Simulation summary

PBE+U predicts that CsVSe2O8 (P321, trigonal) has a lattice parameter along the a axis of 5.382 Å and a unit cell dimension c of 9.053 Å. DFT (PBE) gives Fe3CoB4 (Imm2, orthorhombic) (uniaxial strain ε = -0.5% along [100]) a longest B–neighbour distance in the first coordination sphere of 1.803 Å and a mean lateral strain ε_lat of 0.148 %. DFT (PBEsol) gives ZrSn3O8 (P2, monoclinic) (constrained to the Sn3GeO8 lattice) an electron band mass of 0.33 m_0. PET-OMAD-S (machine-learned potential) predicts that cubic TiS2 (Fd-3m) (at 8 GPa) (remark: without LO-TO splitting) has a maximum zone-center phonon frequency (no LO-TO splitting) of 403 1/cm. DFT (PBEsol) gives Ag3Ni3Sn2 (R3m) a mass per unit volume of 9.976 g/cm3, a mean NN distance of 2.613 Å, a lattice parameter along the a axis of 4.423 Å, a unit cell dimension c of 21.72 Å and a mean first-shell distance at the Ni site of 2.838 Å. DFT (PBE) predicts that MgZnO2 (Pmn21) (+1.6% biaxial strain in the (001) plane) has a theoretical smallest direct gap of 1.802 eV. In experiments on MgZnO2 (alloy, P63mc), the band gap is 4.5 eV (film). r2SCAN meta-GGA gives M-type yttrium tantalate an atomic volume of 12.3 Å³ per atom. Measurements on YTaO4 (P2/c) find a volume of 12.25 Å³/atom (diffraction). DFT-LDA gives ordered In0.5Ga0.5Sb (P3m1, trigonal) ((10-10) biaxial strain, ε = -1.2%) an E(ε) − E(0) of 2.851 meV per atom and a mean in-plane stress (negative in compression) of -1.260 GPa. DFT (PBE) gives MgFeF4 (Cmmm, orthorhombic) an atomic volume of 12.2 Å³ per atom. PBE0 predicts that In2AlP2As (Cm) (-1% uniaxial strain along [010]) has a theoretical smallest direct gap of 2.448 eV. rev-vdW-DF2 predicts that SnBi4Te7 (P-3m1) has a lattice parameter along the a axis of 4.438 Å, a unit cell dimension c of 24.13 Å, a mass per unit volume of 7.453 g/cm3, a mean NN distance of 3.125 Å, a shortest center-to-vertex distance in the Sn coordination polyhedron of 3.170 Å and a longest Sn–neighbour distance in the first coordination sphere of 3.170 Å. As measured, it has a = 4.393, c = 23.982 Å (hexagonal, tetradymite-like layered, XRD). PET-MAD-S 1.6 (machine-learned potential) gives Ga2S2Se (Imm2, orthorhombic) ((100) biaxial strain, ε = -1.2%) an E(ε) − E(0) of 1.757 meV per atom and a mean in-plane stress (negative in compression) of -1.064 GPa. DFT-LDA predicts that tin (Sn) (P4/nmm, tetragonal) (uniaxial strain ε = -1% along [001]) has an atomic volume of 26.9 Å³ per atom. Experiment gives unstrained Sn (I41/amd) a volume of 27.06 Å³/atom (298 K, diffraction). DFT (PBEsol) gives MnCd4S5 (P3m1, trigonal) (remark: doubtful: it includes the strain energy of another functional's geometry) a formation energy per atom of -0.57 eV/atom. DFT (PBE) gives ZnO (F-43m) an atomic volume of 12.3 Å³ per atom. Experimentally, ZnO (P63mc) has a volume of 11.90 Å³/atom (293 K, diffraction). r2SCAN meta-GGA predicts that ordered W0.875Mo0.125 (P-4m2, tetragonal) has a lattice parameter along the a axis of 5.065 Å, a unit cell dimension c of 5.042 Å, a mass per unit volume of 17.75 g/cm3 and a mean NN distance of 2.601 Å. DFT (PBE) predicts that an atomically thin sheet of tungsten ditelluride (WTe2) (biaxially strained in plane by +0.75%) has a mean NN distance of 2.748 Å, a distance between the outermost atomic planes of 3.615 Å, a shortest center-to-vertex distance in the W coordination polyhedron of 2.748 Å and a longest W–neighbour distance in the first coordination sphere of 2.748 Å. PBE+D3 predicts that alpha-sodium disulfide (0.5 GPa) has an atomic volume of 21.8 Å³ per atom. As measured, NaS (R-3m) at ambient pressure has a volume of 26.23 Å³/atom (diffraction). PBEsol+U predicts that LaAgTi2O6 (P4/mmm, tetragonal) ((001) biaxial strain, ε = +2.4%) (remark: doubtful) has an electron band mass of 0.72 m_0. LAK gives Ag5NiSn2 (Pmm2) an atomic volume of 19.5 Å³ per atom. DFT (PBE) gives BeZnO2 (P3m1) (-1% uniaxial strain along [1-100]) a mean lateral strain ε_lat of 0.290 %. r2SCAN meta-GGA gives an atomically thin sheet of MoReSe4 an electronic DOS in a window of about ±0.2 eV centered on the Fermi energy of 0.462 states/eV per atom. DFT (PBE) gives BaCd3Se4 (Pm-3m, cubic) a lattice parameter along the a axis of 6.065 Å, a mass per unit volume of 5.882 g/cm3 and a mean NN distance of 3.033 Å. PBE+D3(BJ) predicts that niobium pentafluoride (NbF5) (I4/m, tetragonal) (constrained to the BiF5 lattice) has a G_H of 10.89 GPa, a Young's modulus (Voigt–Reuss–Hill average) of 24.56 GPa, an elastic tensor component C11 of 9.69 GPa, an elastic tensor component C12 of 5.05 GPa and an elastic tensor component C13 of -3.23 GPa.